Calculated properties

Mn11Pd21 (P4/mmm), (111) facet | DFT-r2SCAN | surface energy σ: 1.52 J/m2
chalcopyrite ZnSiP2, (101) facet | DFT-r2SCAN | surface energy σ: 1.05 J/m2
TmN (Fm-3m) | DFT-HSE06 (remark: 4f levels left out) | computed E_g (direct): 1.56 eV | computed band gap with SOC: 0.95 eV
Sr3P6O6N8 (P-3) | DFT-r2SCAN | calculated density: 3.91 g/cm3 | decomposition energy ΔE_d (compound minus competing phases): -21 meV per atom | E_coh per atom: 5.31 eV atom⁻¹
GaAl3N4 (Pm) | DFT-r2SCAN | calculated density: 4.03 g/cm3 | decomposition energy ΔE_d (compound minus competing phases): 4 meV per atom | E_coh per atom: 5.48 eV atom⁻¹
scheelite-type HfGeO4 | DFT-r2SCAN | shear elastic modulus: 104 GPa | tensile modulus: 272 GPa
orthoferrite SmFeO3 (Pnma) | r2SCAN+rVV10 | volume: 11.5 Å^3/atom; vs measured: volume = 11.63 Å³/atom (diffraction)
Tb4Mg3Co2 (P2/m) | DFT-r2SCAN (remark: 4f moments left out) | highest magnetic moment on any atom: 1.23 μ_B | μ_0M_s: 0.00 T | magnitude of the spin polarisation of the Fermi-level density of states: 0.00 % | energy of the lowest non-ferromagnetic order relative to the ferromagnetic state: -6 meV per magnetic atom